Calculated properties

Task: estimate the DFT (PBEsol) result for Ag2SnCSiO7 (P21/m).
Answer: calculated minimum vertical band gap 1.697 eV

Q: What does TASK give for PbZnS2 (Cm) (+1.5% biaxial strain in the (010) plane)?
A: The calculated minimum vertical band gap is 2.678 eV.

Q: What does DFT (LDA) give for MoSeTe (P63mc)?
A: The CBM effective mass is 0.48 m₀.

Q: What does SevenNet-l3i5 (machine-learned potential) give for Na2TaNbO6 (C2)?
A: The modulus of rigidity (Hill average) is 24.70 GPa, the Hill Young's modulus EH is 66.04 GPa, the Poisson's ratio (Voigt–Reuss–Hill average) is 0.337, the isotropic aggregate VP is 4.526 km s⁻¹, the shear sound speed (polycrystalline) is 2.244 km s⁻¹ and the Debye temperature ΘD from the average sound velocity is 310.5 K.

Task: estimate the DFT (LDA) result for tetragonal strontium hafnium oxide (I4/mcm).
Answer: E_form -3.7 eV atom⁻¹
Measurements on SrHfO3 (Pnma) find a formation enthalpy of -1784 kJ/mol (298 K, Kubaschewski's thermochemical tables).

Q: What does hybrid DFT (HSE06) give for SnMoS4 (P3m1)?
A: The calculated band gap is 0.0 eV.

Task: estimate the SevenNet-l3i5 (machine-learned potential) result for Ba2SrTi3O9 (Cmmm) (+1.5% biaxial strain in the (001) plane).
Answer: V/N 13 Å³/atom

Task: estimate the MACE-MPA-0 (machine-learned potential) result for TaNbN2 (P3m1).
Answer: V/N 11 Å³/atom

Task: estimate the DFT (PBEsol) result for Li2NiIn (F-43m).
Answer: crystallographic density Dx 5.424 g/cm^3, nearest-neighbor distance averaged over all atoms 2.651 Å, unit-cell edge length a 6.122 Å and Ni-site bond length averaged over the 8 nearest neighbours 2.651 Å

Q: What does r2SCAN+D3(BJ)-ATM+SOC give for Al4P2AsSb (R3m)?
A: The E_form is -0.5 eV atom⁻¹.

Task: estimate the LAK result for KPb2AsF2 (P-6m2) (at 2 GPa).
Answer: calculated band gap 0.6 eV

Task: estimate the GFN1-xTB (tight binding) result for Ti2NbMoS8 (C2/m).
Answer: density of states N(E) averaged over approximately EF ± 0.4 eV 0.929 states/eV per atom

Task: estimate the DFT (r2SCAN) result for HfTiMo2 (P2/m) (at 6 GPa).
Answer: V/N 16 Å³/atom

Task: estimate the PBE+D3(BJ) result for NbMoS2Se2 (P-6m2) (+3% biaxial strain in the (0001) plane).
Answer: V/N 20 Å³/atom

Q: What does DFT (r2SCAN) give for TaNb4P5 (P-6m2) (+2% biaxial strain in the (0001) plane, other dimensions held)?
A: The calculated band gap is 0.0 eV.

Task: estimate the DFT (r2SCAN) result for RuPtInSb (Cm).
Answer: E_form -0.3 eV atom⁻¹

Q: What does DFT (PBE) give for FePtNi2 (R-3m) (+1% uniaxial strain along [0001])?
A: The net magnetic moment μ is 1.1 μB per atom.

Task: estimate the DFT (PBEsol) result for ZrTiN2 (P-6m2) (+1.5% biaxial strain in the (0001) plane, other dimensions held) (remark: without LO-TO splitting).
Answer: highest Γ-point phonon frequency 662 1/cm

Q: What does DFT (r2SCAN) give for WB2 (tungsten diboride) (R-3m) (remark: doubtful: it includes the strain energy of another functional's geometry)?
A: The E_form is -0.3 eV atom⁻¹.

Q: What does revPBE give for InVCSn (P3m1) (remark: doubtful: it includes the strain energy of another functional's geometry)?
A: The E_form is 0.7 eV atom⁻¹.

Q: What does EAM (force field) give for L12 Pd3Au (+1% biaxial strain in the (110) plane)?
A: The softest optical mode frequency at q = 0 (negative if unstable) is 106.8 1/cm.

Q: What does PET-OMAD-S (machine-learned potential) give for ZnO (P42/mnm) (+1% biaxial strain in the (001) plane)?
A: The elastic strain energy is 1.013 meV per atom and the average in-plane stress (tensile positive) is 1.329 GPa.

Task: estimate the DFT (PBEsol) result for LaYV2O6 (Pmn21).
Answer: E_form -3.0 eV atom⁻¹

Task: estimate the MEAM (force field) result for L10 CoNi.
Answer: V/N 11 Å³/atom